Simulation summary

| Crystal | Symmetry | Case | Method | Remark | Result | lab value |
|---|---|---|---|---|---|---|
| TiTaIr2 | Pm, monoclinic | - | SevenNet-l3i5 (machine-learned potential) | doubtful | E_f -0.73 eV per atom | - |
| InGa5N5As | P3m1, trigonal | - | PBEsol | - | lowest zone-centre optic mode frequency (negative when imaginary) 42.51 cm-1 | - |
| spinel CdIn2O4 | Fd-3m | -1.2% biaxial strain in the (111) plane | HSE06 | - | a-axis length 9.149 Å; crystal density 7.047 g/cc; nearest-neighbor distance averaged over all atoms 2.174 Å; shortest Cd–neighbor distance in the first coordination shell 2.185 Å; longest Cd bond length in the first coordination shell 2.197 Å; perpendicular strain ε⊥ along the (111) normal 1.033 % | unstrained CdIn2O4 (Fd-3m): a = 9.166 Å (diffraction); unstrained CdIn2O4 (spinel, Fd-3m): density = 6.92 g/cm³ (powder) |
| BeZnCd2S4 | P-42m, tetragonal | - | PBEsol | - | E_f -0.76 eV per atom | - |